Calculated properties

Crystal  Symmetry  Case  Theory  Mean atomic volume [Å³/atom]  experimental value
Nb4B2SnTe  P-6m2  +1.2% axial strain in the [11-20] direction  DFT-HSE06  16.4  -
27R-SiC  R3m  -1.5% axial strain in the [1-100] direction  SOGGA  10.2  unstrained SiC (27-layer polytype, R3m): volume = 10.34 Å³/atom (diffraction)